{"formula": "tetragonal Mg2AuGaSe4", "sg": "I-42m", "case": "under an applied pressure of 4 GPa", "xc": "MS1", "volume [Å³ per atom]": 24}
{"formula": "orthorhombic MgZr2O5", "sg": "Cmcm", "xc": "GGA-PBEsol", "static permittivity": 14}
{"formula": "tetragonal Fe3GaAl2", "sg": "P4/mmm", "xc": "LDA", "density of states within about 0.2 eV of the Fermi level [states/eV per atom]": 1.107, "spin polarisation near the Fermi level [%]": -60.32, "largest spin moment on one atom [μB]": 0.688}
{"formula": "Zn2GaPN4", "sg": "I-4", "case": "+1% biaxial strain in the (001) plane", "xc": "r²SCAN", "volume [Å³ per atom]": 11}
{"formula": "orthorhombic Ca2SnO4 (calcium orthostannate)", "sg": "Pnma", "xc": "rigid-ion Morse (force field)", "volume [Å³ per atom]": 15, "expt.": "Ca2SnO4 (Pbam): volume 13.02 Å³/atom (diffraction)"}
{"formula": "cubic TiAu2Cd", "sg": "Fm-3m", "xc": "v2-sregTM", "density of states within about 0.2 eV of the Fermi level [states/eV per atom]": 0.565, "mean Fermi velocity [10⁵ m/s]": 4.710}
{"formula": "α-sodium disulfide", "xc": "GGA-PBEsol", "energy of formation [eV per atom]": -0.8, "expt.": "formation enthalpy -94.9 kcal/mol for Na2S2, or -1.03 eV/atom (298 K)"}
{"formula": "cubic Lu3ZrO", "sg": "Pm-3m", "xc": "GGA-PBEsol", "density of states within about 0.2 eV of the Fermi level [states/eV per atom]": 1.191, "shear modulus (Hill average) [GPa]": 44.10, "Young's modulus (Hill average) [GPa]": 113.5, "elastic constant C11 [GPa]": 121.2, "elastic constant C12 [GPa]": 72.39, "elastic constant C44 [GPa]": 65.52}
{"formula": "tetragonal NbMoRh2Al4", "sg": "P-4m2", "xc": "PET-OMat-S (machine-learned potential)", "volume [Å³ per atom]": 15}
{"formula": "ScCuAl2", "sg": "C2/m", "xc": "r2SCAN+SOC", "volume [Å³ per atom]": 16}
{"formula": "B2 LuZn", "sg": "Pm-3m", "xc": "WC", "volume [Å³ per atom]": 20, "expt.": "volume 21.27 Å³/atom (diffraction)"}
{"formula": "Ni2CuPb", "sg": "I4/mmm", "xc": "MS2", "remark": "doubtful: it includes the strain energy of another functional's geometry", "energy of formation [eV per atom]": 0.1}
{"formula": "orthorhombic Hf2ZrTi3Nb3Pd3", "sg": "Cmm2", "xc": "HSE", "calculated band gap [eV]": 0.0}
{"formula": "orthorhombic CoB (cobalt monoboride)", "sg": "Pnma", "case": "ε_biax = +0.8% in the (001) plane", "xc": "r²SCAN", "volume [Å³ per atom]": 8, "expt.": "unstrained CoB (Pnma): volume 7.86 Å³/atom (diffraction)"}
{"formula": "tetragonal La2PdZnAs2O2", "sg": "P-4m2", "case": "+2.4% biaxial (110) strain at constant perpendicular cell length", "xc": "HLE17", "density of states within about 0.2 eV of the Fermi level [states/eV per atom]": 0.534}
{"formula": "VPt3", "sg": "Pm-3m", "case": "+3% uniaxial strain along [001]", "xc": "GGA-PBEsol", "density of states within about 0.2 eV of the Fermi level [states/eV per atom]": 1.093, "mean Fermi velocity [10⁵ m/s]": 2.451, "spin polarisation near the Fermi level [%]": 74.23, "largest spin moment on one atom [μB]": 1.431, "energy relative to the unstrained cell [meV/atom]": 10.19, "uniaxial stress, positive in tension [GPa]": 7.596, "expt.": "unstrained VPt3 (phase not stated): ordered moment 1 μB (for V, 1.7 K, atomically ordered)"}
{"formula": "trigonal RbHgBiCl6", "sg": "P312", "xc": "GGA-PBEsol", "shear modulus (Hill average) [GPa]": 4.44, "Young's modulus (Hill average) [GPa]": 11.96, "elastic constant C11 [GPa]": 26.40, "elastic constant C12 [GPa]": 15.96, "elastic constant C13 [GPa]": 9.60, "elastic constant C33 [GPa]": 11.10}
{"formula": "tetragonal Cs2MgH4", "sg": "I4/mmm", "xc": "GGA-PBEsol", "remark": "without LO-TO splitting", "top optical phonon [cm⁻¹]": 1032}
{"formula": "tetragonal BaMg2Cu2", "sg": "I4/mmm", "xc": "LDA", "volume [Å³ per atom]": 22}
{"formula": "cubic CoW", "sg": "Pm-3m", "case": "with the lattice vectors of CoFe", "xc": "PET-OMat-S (machine-learned potential)", "remark": "without LO-TO splitting", "top optical phonon [cm⁻¹]": 186}
{"formula": "orthorhombic LaPt5", "sg": "Cmmm", "xc": "r²SCAN", "volume [Å³ per atom]": 19, "expt.": "LaPt5 (P6/mmm): volume 18.42 Å³/atom (diffraction)"}
{"formula": "hexagonal ScTe (scandium monotelluride)", "sg": "P6_3/mmc", "xc": "r2SCAN+SOC", "volume [Å³ per atom]": 25, "expt.": "volume 24.71 Å³/atom (293 K, diffraction)"}
{"formula": "CaNi2Cd", "sg": "R-3m", "case": "on the lattice of BaNi2Cd", "xc": "r2SCAN+rVV10", "density of states within about 0.2 eV of the Fermi level [states/eV per atom]": 0.667, "mean Fermi velocity [10⁵ m/s]": 4.320}
{"formula": "In2Al3P5", "sg": "R3m", "case": "on the lattice of In2Al3As5", "xc": "r²SCAN", "mean distance to the nearest neighbour [Å]": 2.481, "mean distance from the P site to its 4 nearest neighbours [Å]": 2.534}
{"formula": "tetragonal RuRh2Pt", "sg": "I-4m2", "xc": "SevenNet-0 (machine-learned potential)", "lowest optical phonon at the zone centre (negative if imaginary) [cm⁻¹]": -108.6}
{"formula": "tetragonal Ag2ZnGeTe4", "sg": "I-42m", "xc": "GGA-PBEsol", "remark": "without LO-TO splitting", "top optical phonon [cm⁻¹]": 216}
{"formula": "trigonal Au2CrO2", "sg": "P-3m1", "case": "ε_biax = -0.5% in the (0001) plane", "xc": "r2SCAN+rVV10", "remark": "doubtful", "density of states within about 0.2 eV of the Fermi level [states/eV per atom]": 0.369}
{"formula": "tetragonal Zr2Ta2AgAu", "sg": "P4mm", "xc": "HSEsol", "calculated band gap [eV]": 0.0}
{"formula": "orthorhombic MgCd2ZnTe4", "sg": "Pmm2", "xc": "GGA-PBEsol", "hole mass (harmonic mean over directions) [m_e]": 0.222, "shear modulus (Hill average) [GPa]": 15.11, "Young's modulus (Hill average) [GPa]": 40.46, "highest zone-centre vibration of the computed cell [cm⁻¹]": 250.0, "energy of mixing from Cd3ZnTe4 and Mg3ZnTe4 in the Pmm2 structure [meV/atom]": 0.300, "Poisson's ratio (Hill average)": 0.338}
{"formula": "CaAuO2", "sg": "C2/m", "xc": "PBEsol+D3", "mean electron mass [electron masses]": 0.32}
{"formula": "monoclinic KCP", "sg": "Cc", "xc": "LDA", "mean electron mass [electron masses]": 0.60}
{"formula": "TiTe", "sg": "Pnma", "case": "on the lattice of ZrTe", "xc": "r²SCAN", "density of states within about 0.4 eV of the Fermi level [states/eV per atom]": 0.756, "highest zone-centre vibration of the computed cell [cm⁻¹]": 211.3}